DFT results

At the r²SCAN level, Cr₄FeCuS₈ (F4̄3m) shows a cell volume per atom of 17.4 Å³ per atom. In experiments on it, the volume is 17.36 Å³/atom (diffraction).
At the r²SCAN level, RuInO₄ (P2₁/c) shows a cell volume per atom of 11.7 Å³ per atom.